{"compound": "PdCa3Ba", "space_group": "Pm-3m, #221", "method": "DFT-LDA", "atomic volume [Å³ per atom]": 35}
{"compound": "NaCsH2I4", "space_group": "I422, #97", "method": "GGA-PBEsol", "atomic volume [Å³ per atom]": 36}
{"compound": "ZnLi2SiSe2S2", "space_group": "C2, #5", "method": "MACE-MPA-0 (machine-learned potential)", "atomic volume [Å³ per atom]": 21}
{"compound": "monoclinic indium tantalate", "experiment": "volume 11.98 Å³/atom (diffraction)", "method": "vdW-DF3-opt1", "atomic volume [Å³ per atom]": 12}
{"compound": "barium hexafluorozirconate (BaZrF6)", "space_group": "Cmme, #67", "system": "+1.5% biaxial strain in the (001) plane", "experiment": "unstrained BaZrF6 (Cmme): volume 15.02 Å³/atom (293 K, diffraction)", "method": "r²SCAN", "atomic volume [Å³ per atom]": 15}
{"compound": "GaIn2P2Sb", "space_group": "I-4m2, #119", "system": "at 1 GPa", "method": "PET-OMat-S (machine-learned potential)", "atomic volume [Å³ per atom]": 27}
{"compound": "silver aluminium selenide (AgAlSe2)", "space_group": "P3m1, #156", "experiment": "AgAlSe2 (I-42d): volume 23.83 Å³/atom (diffraction)", "method": "PBE0", "atomic volume [Å³ per atom]": 21}
{"compound": "AuAgZr", "space_group": "I4mm, #107", "method": "r²SCAN", "atomic volume [Å³ per atom]": 19}